First-principles data

[r2SCAN] In₂PAs (P2₁/m, #11): directionally averaged hole effective mass (harmonic mean) = 0.125 m0, Hill shear modulus = 30.92 GPa, Young's modulus E in the Hill approximation = 78.39 GPa, ν_VRH = 0.268, empirical Vickers hardness estimate = 4.669 GPa
[HSE06+D3] GeIBr₂ (C2/m, #12), at 2 GPa: a-axis length = 6.740 Å, b lattice parameter = 11.21 Å, unit-cell edge length c = 7.588 Å, ρ_calc = 4.435 g/cc, mean NN distance = 2.333 Å, shortest I–neighbor distance in the first coordination shell = 2.475 Å
[r²SCAN+D4] Ba2SrCd2 (P-3m1): enthalpy of formation = -0.22 eV/atom
[PBEsol+D3(BJ)-ATM] Al3GaPAsSb2 (Amm2) (remark: without LO-TO splitting): top zone-centre optical mode = 395 1/cm
[r²SCAN+SOC] BaCaMg (I4mm, #107): DOS near E_F (about ±0.2 eV) = 1.039 states/eV per atom, average Fermi velocity = 3.399 10⁵ m/s
[r2SCAN] Ba₂SrMnReO₈ (R3m, #160): ρ_calc = 5.888 g/cc, mean NN distance = 1.942 Å, a-axis length = 5.814 Å, unit-cell edge length c = 21.14 Å, mean interatomic distance between manganese and its 4 nearest neighbouring atoms = 1.729 Å, mean interatomic distance between rhenium and its 4 nearest neighbouring atoms = 1.809 Å
[DD-RSH-CAM] Mg₆SO₃Se₂ (P1, #1): computed lowest direct band-gap energy E_dir = 3.716 eV
[PBEsol] CaPtCuGe₂ (I-4m2, #119): softest optical mode frequency at q = 0 (negative if unstable) = 32.71 1/cm
[PBEsol] FrAtBrCl (R3m, #160): highest zone-center phonon frequency of the computed cell = 237.4 1/cm
[rVV10] HfWMo₂Se₈ (C2, #5) (remark: without LO-TO splitting): top zone-centre optical mode = 275 1/cm
[PBEsol] Al₅N₂As₃ (Cm, #8): DOS near E_F (about ±0.2 eV) = 0.059 states/eV per atom
[PET-MAD-S 1.6 (machine-learned potential)] Ti₃Nb₂Pd (P4/mmm, #123): enthalpy of formation = -0.19 eV/atom
[HSE06] GeSi4 (I-4m2), at 0.5 GPa: average volume per atom = 20.5 Å³ per atom
[PET-OMat-S (machine-learned potential)] TaTiWMo (F-43m, #216): average volume per atom = 16.5 Å³ per atom
[HSE06] BaAg2P2 (I4/mmm): DOS near E_F (about ±0.2 eV) = 0.087 states/eV per atom
[HSE06] W (tungsten) (P6/mmm, #191) (remark: without LO-TO splitting): top zone-centre optical mode = 172 1/cm
[mBEEF] FeNiSi₂ (P4/mmm, #123): enthalpy of formation = -0.32 eV/atom
[AM05] Nb₄WMo (P-3m1, #164): DOS near E_F (about ±0.2 eV) = 0.967 states/eV per atom
[SCAN+rVV10] MgZnCd2S2Se2 (Pm): average volume per atom = 24.4 Å³ per atom
[MACE-MPA-0 (machine-learned potential)] Rb₂Li₂SrP₂ (R-3m, #166): softest optical mode frequency at q = 0 (negative if unstable) = 40.85 1/cm
[PBEsol] Rh₃Zn₂Sb (P-3m1, #164), +3% uniaxial strain along [11-20], other dimensions held: DOS near E_F (about ±0.2 eV) = 0.573 states/eV per atom, strain energy = 10.90 meV/atom, uniaxial stress σ (positive in tension) = 7.696 GPa
[GAM] Ag₂Ga₂S₃Se (C2, #5): computed lowest direct band-gap energy E_dir = 1.219 eV
[HSE06] MnAl (Pm-3m): magnetization M = 1.84 μB/atom
[MACE-MPA-0 (machine-learned potential)] Hf₂ZrAl (P4/mmm, #123): average volume per atom = 20.6 Å³ per atom
[PBEsol] Be2SiCN4 (I212121): static relative permittivity = 8.5
[r2SCAN] TaSi₃C₄ (R3m, #160): softest optical mode frequency at q = 0 (negative if unstable) = 54.59 1/cm
[LDA] Ga₂Al₂N₃As (Pm, #6): average volume per atom = 13.0 Å³ per atom
[PBEsol] In₄AlSb₃P₂ (Cm, #8), -0.5% biaxial strain in the (001) plane: softest optical mode frequency at q = 0 (negative if unstable) = 36.52 1/cm
[HISS+SOC] YRh₄CuGa₂ (P4/mmm, #123): DOS near E_F (about ±0.2 eV) = 0.273 states/eV per atom
[PET-OMat-S (machine-learned potential)] rock salt zirconium nitride, +1.5% biaxial strain in the (111) plane: average volume per atom = 12.3 Å³ per atom; vs measured: unstrained ZrN (Fm-3m): volume = 11.99 Å³/atom (diffraction)
[PBE0] Cs₄HgP₂ (R-3m, #166): computed lowest direct band-gap energy E_dir = 2.319 eV
[LAK] Mg3HgSSe3 (Amm2): enthalpy of formation = -1.12 eV/atom